Computed values

Compound  Space group  System  measured  Theory  Remark  Result
NaPd₃  I4/mmm, no. 139  (100) face, 5.9-Å-thick slab  -  DFT-PBE  -  work function 3.91 eV
Mn  Fm-3m, no. 225  (311) face, 13.6-Å-thick slab  -  DFT-PBEsol  doubtful  density of states N(E) averaged over approximately EF ± 0.2 eV 1.448 states/eV per atom
Zr3TiO8  I-42m  neutral O vacancy (3-fold site), 24-atom cell, from the pure elements  -  DFT-PBEsol  -  defect formation enthalpy ΔHf 5.83 eV
AlGa₃In₂N₁₂Sc₄Y₂  C2, no. 5  -  -  B3LYP  doubtful: it includes the strain energy of another functional's geometry  mixing energy relative to YInSc₂Al₂N₆ and YInSc₂Ga₂N₆ in the C2 structure -5.188 meV/atom
As₂In₃Sb  P3m1, no. 156  neutral V_As (site 2 of 4), simulation box of 36 atoms  -  DFT (LDA)  -  computed energy of the lowest unoccupied state relative to the highest occupied state 0.000 eV
C₄MoSi₃  P3m1, no. 156  (11-20) face, 6.2-Å-thick slab  -  DFT-PBE  doubtful: the gap is so narrow that the bands may be crossed or inverted  computed min. direct gap 0.179 eV
Ta2WMo2  C2/m  (100) surface, 19.6 Å film  -  DFT-PBE  -  work function 3.98 eV
CrS₈Sn₂W  Pmm2, no. 25  two-dimensional (2D) nanosheet, 1L  -  DFT-r2SCAN  doubtful  work function 3.90 eV
Al₂NiPt  I4/mmm, no. 139  (100) face, 8.3-Å-thick slab  -  DFT (LDA)  doubtful: it includes the strain energy of another functional's geometry  E_surf 1.76 J/m2
HgIn₂  I4/mmm, no. 139  Cd_In, 5.56% Cd-doped  -  DFT-PBEsol  -  density of states N(E) averaged over approximately EF ± 0.4 eV 0.392 states/eV per atom
Mo₄S₃Se₃Te₂  Pm, no. 6  -  -  PBE+D3(BJ)  -  unit-cell parameter a 5.670 Å; unit cell dimension b 3.277 Å; cell length c 12.78 Å
C₂HfTi  R-3m, no. 166  (11-20) face, 4.8-Å-thick slab  -  DFT-PBE  -  E_surf 3.57 J/m2
SSeZr  P3m1, no. 156  -  SSeZr (alloy, P-3m1): band gap 1.32 eV (optical absorption)  DFT (LDA)  -  computed band gap 0.32 eV
S₃SeSn₂  C2/m, no. 12  -  -  HSE06@PBE  -  computed min. direct gap 1.911 eV
HfSSe  -  I substituting for S in a sheet, 8.33% I  -  DFT-PBEsol  doubtful  work function 4.93 eV
AlAs₂Ga₂P  P1, no. 1  -  -  DFT-PBE  -  mixing energy relative to Ga₃PAs₂ and Al₃PAs₂ in the P3m1 structure 2.093 meV/atom
Al₃AsP₂  P3m1, no. 156  neutral V_Al (next to 3 As and 1 P), 24-atom supercell, referenced to the pure elements  -  PET-OMat-S (machine-learned potential)  -  defect formation enthalpy ΔHf 3.99 eV
CdHgS₂  P3m1, no. 156  (11-20) face, 8.3-Å-thick slab  -  DFT-PBEsol  -  electron affinity 4.55 eV
WC-type SZr  P-6m2, no. 187  (11-20) face, 8.6-Å-thick slab  -  PW91  doubtful: it includes the strain energy of another functional's geometry  E_surf 1.78 J/m2
CdZnO2  P3m1  (11-20) surface, 5.2 Å film  -  DFT-PBE  -  computed min. direct gap 1.116 eV
ScInAlGaO6  R3  -  -  GW (G0W0@PBEsol)  -  computed band gap 4.87 eV
Al₅Ga₂InN₈  Cm, no. 8  -  -  DFT (LDA)  -  computed band gap 2.90 eV
4H-S₂Sn  -  two-dimensional (2D) nanosheet, 2 ML  -  SevenNet-0+D3(BJ) (machine-learned potential)  -  cleaving energy 0.29 J/m2
fergusonite NbO₄Y  C2/c, no. 15  (010) face, 11.1-Å-thick slab  -  DFT-PBE  -  E_surf 1.00 J/m2